With r2SCAN, we obtain for HfVW2O10 (space group Cm) a net spin moment of 0.1 μB per atom.
With MACE-MPA-0 (machine-learned potential), we obtain for Sc2VC2 (space group C2/c, no. 15) a cell volume per atom of 14 Å^3/atom.
With PBEsol, we obtain for the (010) surface of Ba3Ag4Sn2 (space group C2/m, no. 12) (9.6 Å thick film) a γ_surf of 0.7 J m⁻².
With optB88-vdW, we obtain for the (101) surface of Mg2Au3Bi (space group P4/mmm, no. 123) (12.7 Å thick film) a work function Φ of 4.1 eV.
Calculations on Y3CBi (space group P4/mbm, no. 127) with PET-OMAD-S (machine-learned potential) (remark: doubtful; without LO-TO splitting) yield a highest-frequency Γ mode without LO–TO splitting of 414 cm^-1.
Calculations on the neutral v_La defect in SrLaPt2P2 (space group P-3m1, no. 164) (24-atom cell, chemical potentials of the pure elements) with PBEsol yield a formation enthalpy of 5.5 eV.
With LDA, we obtain for SnGeSe2 (space group P21/c) a calculated min. direct gap of 0.963 eV.
Calculations on the neutral v_S defect (next to 2 Al, 1 Cd and 1 Cu) in CuCdAlS3 (space group Cm, no. 8) (36-atom cell, chemical potentials of the pure elements) with GAM (remark: doubtful: it includes the strain energy of another functional's geometry) yield a formation enthalpy of 3.0 eV.
Calculations on In substituting for Pb (next to 3 S and 3 Te) in Pb7S2Te5 (space group P-1) (1 in 14) with SCAN+rVV10 (remark: doubtful: it includes the strain energy of another functional's geometry) yield an energy of substitution of 0.4 eV.
Calculations on the (001) surface of BaAg2GeS4 (space group I222, no. 23) (11.9 Å thick film) with HSE06 yield a VBM depth below vacuum of 5.7 eV.
With vdW-DF, we obtain for the (100) surface of AuAg8 (space group I4/mmm, no. 139) (12.9 Å thick film) (remark: doubtful: it includes the strain energy of another functional's geometry) a γ_surf of 0.9 J m⁻².
Calculations on the (110) surface of LaYAgZn (space group F-43m) (7.7 Å film) with r2SCAN+SOC yield a density of states within about 0.2 eV of the Fermi energy of 1.006 states/eV per atom.
Calculations on MgZn4Se4Te (space group C2, no. 5) with HSE06 yield a unit-cell edge length a of 5.838 Å, a b lattice parameter of 29.19 Å, a length of lattice vector c of 4.127 Å, a crystal density of 4.870 g/cm3, a mean nearest-neighbor separation of 2.508 Å and an average distance between Te and its 4 nearest neighbours of 2.618 Å.
With r2SCAN, we obtain for BaTiV2O8 (space group C2/m, no. 12) a directionally averaged hole effective mass (harmonic mean) of 2.250 mₑ, a G_VRH of 31.39 GPa, a Young's modulus (Voigt–Reuss–Hill average) of 79.03 GPa, a Hill-averaged Poisson ratio of 0.259 and an aggregate compressional wave velocity V_P of 5.075 km s⁻¹.
Calculations on the Se_N defect (next to 1 In and 5 Sc) in Sc2InN3 (space group P4/mmm, no. 123) (sublattice concentration 1/24) with HSE06 yield a calculated largest eigenvalue gap in the neighborhood of the Fermi level of 0.982 eV and a calculated HOMO-LUMO energy gap ΔE_HL of 0.000 eV.
Calculations on the (001) surface of NaCdAs (space group Pnma, no. 62) (12.0 Å thick film) with HSE06 yield an electron affinity χ of 2.9 eV.
With r2SCAN, we obtain for Pd substituting for Sn in stannite Cu2HgSnSe4 (space group I-42m) (1 in 5) an energy of substitution of 1.3 eV.
With LDA, we obtain for the (100) surface of Ti2ZnAl3 (space group Cmmm, no. 65) (3.8 Å thick film) (remark: doubtful: it includes the strain energy of another functional's geometry) a γ_surf of 2.2 J m⁻².
Calculations on Cd2SnSe3S (space group P1, no. 1) with PET-OMAD-S (machine-learned potential) yield a G_VRH of 15.04 GPa, a Young's modulus (Voigt–Reuss–Hill average) of 38.50 GPa, a maximum zone-centre phonon frequency ω_max of the modelled cell of 315.0 cm^-1, an energy relative to the composition-weighted average of Cd2SnSe4 and Cd2SnS4 in their I-4 forms of 1.457 meV atom⁻¹, a Hill-averaged Poisson ratio of 0.280 and an aggregate compressional wave velocity V_P of 3.022 km s⁻¹.
When undoped BeO (wurtzite, P63mc) is measured, the band gap is 10.6 eV. With HSE06, we obtain for the Se_Be defect in BeO (space group P42/mnm, no. 136) (sublattice concentration 1/16) a calculated largest eigenvalue gap in the neighborhood of the Fermi level of 3.262 eV and a calculated HOMO-LUMO energy gap ΔE_HL of 3.262 eV.
With MS-B86bl, we obtain for the Ag_Ir defect in fcc Ir (space group Fm-3m, no. 225) (6.25% Ag doping) a density of states within about 0.4 eV of the Fermi energy of 0.904 states/eV per atom.
With TM, we obtain for the neutral v_Hf defect (site 1 of 4) in Hf6Zr2CN7 (space group Pmmm, no. 47) (32-atom cell, chemical potentials of the pure elements) (remark: doubtful: it includes the strain energy of another functional's geometry) a formation enthalpy of 3.0 eV.
With HSEsol, we obtain for the As_Al defect in MnAl (space group Pm-3m, no. 221) (sublattice concentration 1/16) a density of states within about 0.4 eV of the Fermi energy of 0.362 states/eV per atom, a spin polarization near the Fermi level of -47.02 % and a maximum local spin moment of 3.766 Bohr magnetons.
Calculations on the (001) surface of Sr2SnS3 (space group C2/c) (11.9 Å film) with HSEsol yield a calculated min. direct gap of 2.580 eV.